First-principles data

NaLaBe2H8 in P-3 by r²SCAN -> heat of formation -0.4 eV per atom
Ga2AlVO6 in C2/c by r2SCAN+U -> hole effective mass at 3° from the normal to the ab plane 4.1 mₑ, hole eff. mass (3° from a) 8.6 mₑ, m*h,b 10 mₑ
Na2PO3F in P212121 by HSE -> calculated min. direct gap 6.56 eV, calculated band gap with SOC 6.56 eV
TlBiCd2O6 in P21/c by r²SCAN -> average Bader charge of Tl 1.66 e, average Bader charge of Bi 2.58 e, average Bader charge of Cd 1.32 e, average Bader charge of O -1.15 e
ordered Cs0.5Rb0.5GdS2 in P-6m2 by r2SCAN+rVV10 -> heat of formation -2.1 eV per atom
Au2NbAl in P4/mmm by r²SCAN -> density of states at the Fermi level 0.50 per eV per atom
CuS (copper(II) sulfide) in F-43m by r²SCAN -> unscreened intraband plasma energy 5.88 eV, lowest plasmon energy ħω_pl 2.50 eV, width of the transparency window above the plasmon 0.09 eV, Q_LSP (−ε′/ε″) at 633 nm 5.3, fraction of incident sunlight absorbed by an opaque specimen 24 %, luminous transmittance of a 10 nm thick film 88 %; vs experimental value: CuS (P63/mmc): plasma energy = 4.5 eV (nanostructure, Drude fit)
CsSbPoO6 in Imma by r²SCAN -> effective electron mass in the a direction 0.32 mₑ, electron effective mass along the c axis 0.33 mₑ, electron effective mass me* along the b direction 0.33 mₑ